Computed values

[PBEsol] ordered Cd0.8Hg0.2Se0.4Te0.6 (space group R3m), under uniaxial strain of +1.2% in the [11-20] direction: strain energy E_s = 0.498 meV atom⁻¹, uniaxial stress σ (positive in tension) = 0.476 GPa
[optB88-vdW] AuScBrI3 (space group P1): calculated VBM–CBM gap = 2.0 eV
[r²SCAN] tetragonal perovskite SrZrO3, at a pressure of 6 GPa: volume change = -3.500 %
[r2SCAN+rVV10] MoO3 (molybdenum oxide) (space group Cmcm), under uniaxial strain of -0.5% in the [010] direction: mean atomic volume = 12 Å³/atom [experiment: unstrained MoO3 (Pnma): volume 12.68 Å³/atom (diffraction)]